RuIn3 (P42/mnm): theory against experiment

Lattice thermal conductivity at 300 K: calculated: Boltzmann equation in PET-MAD, on a structure that the potential relaxed and DFT didn't, by the Boltzmann equation in a learned potential 4.04 W/(m K) | measured: 2 W/(m K) (thermal conductivity, polycrystal, 290 K, steady state)